RaSrBr4 (No. 166) / PBE0 / theoretical largest eigenvalue gap in the neighborhood of the Fermi level: 5.917 eV / theoretical E_LUMO − E_HOMO: 5.917 eV
Ga4P3Sb (Amm2), As substituting for Sb, 1 in 4 / HSE06 / theoretical largest eigenvalue gap in the neighborhood of the Fermi level: 1.169 eV / theoretical E_LUMO − E_HOMO: 1.169 eV
InSc3O6 (No. 8) / WC / theoretical largest eigenvalue gap in the neighborhood of the Fermi level: 3.465 eV / theoretical E_LUMO − E_HOMO: 3.465 eV
ZnTe (P6422), C substituting for Zn, 1 in 12 / HSE06 / theoretical largest eigenvalue gap in the neighborhood of the Fermi level: 1.088 eV / theoretical E_LUMO − E_HOMO: 1.088 eV; vs lab value: undoped ZnTe (phase not stated): band gap 2.26 eV (300 K, direct; zincblende and wurtzite not distinguished)
ZrGeO4 (No. 88), Pb on the Ge site, 1 in 4 / HSE06 / theoretical largest eigenvalue gap in the neighborhood of the Fermi level: 4.409 eV / theoretical E_LUMO − E_HOMO: 4.409 eV
Ca6Si2O (P21/c) / PBE0 / theoretical largest eigenvalue gap in the neighborhood of the Fermi level: 1.441 eV / theoretical E_LUMO − E_HOMO: 1.441 eV
InAl2AsSb2 (No. 1), neutral vacant In site (site 1 of 2), 24-atom cell / LAK / theoretical largest eigenvalue gap in the neighborhood of the Fermi level: 0.477 eV / theoretical E_LUMO − E_HOMO: 0.000 eV
Y2C3N6 (No. 167) / HSE06 / theoretical largest eigenvalue gap in the neighborhood of the Fermi level: 5.248 eV / theoretical E_LUMO − E_HOMO: 5.248 eV
AgHgSI (No. 51) / PBEsol / theoretical largest eigenvalue gap in the neighborhood of the Fermi level: 1.165 eV / theoretical E_LUMO − E_HOMO: 1.165 eV
CsRbAs3 (Fmmm), K substituting for Cs, 1 in 6 / PBEsol / theoretical largest eigenvalue gap in the neighborhood of the Fermi level: 0.360 eV / theoretical E_LUMO − E_HOMO: 0.360 eV
MgAg2TiSe4 (No. 82), neutral antisite Ti on the Mg sublattice, 32-atom cell / HSE06 / theoretical largest eigenvalue gap in the neighborhood of the Fermi level: 0.930 eV / theoretical E_LUMO − E_HOMO: 0.874 eV / total magnetization of the cell: 2 μ_B / maximum spin magnetic moment on a single atom: 1.520 μ_B
ordered In0.5Al0.5B2N3 (No. 156), Ge on the B site (site 1 of 4), 8.33% Ge / PBEsol (remark: doubtful) / theoretical largest eigenvalue gap in the neighborhood of the Fermi level: 0.226 eV
ordered Mg0.5Hg0.25Zn0.25S (No. 156), neutral vacant S site (next to 1 Hg and 3 Zn), 32-atom cell / AK13 / theoretical largest eigenvalue gap in the neighborhood of the Fermi level: 2.096 eV / theoretical E_LUMO − E_HOMO: 2.096 eV
SrBi2O4 (No. 12), Cd on the Bi site (site 1 of 2), 1 in 8 / HSE06 (remark: doubtful) / theoretical largest eigenvalue gap in the neighborhood of the Fermi level: 1.711 eV
ordered YSc1.5In0.5N3 (No. 99), Al on the In site, 1 in 4 / HSE06 / theoretical largest eigenvalue gap in the neighborhood of the Fermi level: 1.233 eV / theoretical E_LUMO − E_HOMO: 1.233 eV
Rb3GaF6 (P-1) / HSE06 / theoretical largest eigenvalue gap in the neighborhood of the Fermi level: 8.025 eV / theoretical E_LUMO − E_HOMO: 8.025 eV
pyrite-type SnN2 / rVV10 / theoretical largest eigenvalue gap in the neighborhood of the Fermi level: 1.233 eV / theoretical E_LUMO − E_HOMO: 1.233 eV
ordered CuInS1.5Te0.5 (No. 5), Pb on the Cu site, 1 in 8 / HSE06 / theoretical largest eigenvalue gap in the neighborhood of the Fermi level: 0.971 eV / theoretical E_LUMO − E_HOMO: 0.000 eV
Cu3PSe4 (No. 31), Ag on the Cu site (site 1 of 2), 1 in 12 / r2SCAN0 / theoretical largest eigenvalue gap in the neighborhood of the Fermi level: 1.972 eV / theoretical E_LUMO − E_HOMO: 1.972 eV; vs lab value: undoped Cu3PSe4 (Pmn21): band gap 1.35 eV (optical band gap)
NaSrVF6 (No. 149), neutral vacant F site, 27-atom cell / HSE06 (remark: doubtful) / theoretical largest eigenvalue gap in the neighborhood of the Fermi level: 3.240 eV
monoclinic HfO2 (P21/c), Mg substituting for Hf, 25% Mg / r2SCAN+SOC / theoretical largest eigenvalue gap in the neighborhood of the Fermi level: 3.579 eV / theoretical E_LUMO − E_HOMO: 0.000 eV; vs lab value: undoped HfO2 (monoclinic, P21/c): band gap 5.8 eV
LiTl4F5 (No. 87) / HSE03 / theoretical largest eigenvalue gap in the neighborhood of the Fermi level: 3.457 eV / theoretical E_LUMO − E_HOMO: 3.457 eV
8H polytype of CdI2 (No. 156), S on the I site (site 2 of 8), 1 in 24 / rVV10 / theoretical largest eigenvalue gap in the neighborhood of the Fermi level: 1.689 eV / theoretical E_LUMO − E_HOMO: 0.083 eV; vs lab value: undoped CdI2 (phase not stated): band gap 3.5 eV
K3CaHP2O8 (C2/m), neutral He interstitial, 30-atom cell / HISS / theoretical largest eigenvalue gap in the neighborhood of the Fermi level: 7.970 eV / theoretical E_LUMO − E_HOMO: 7.970 eV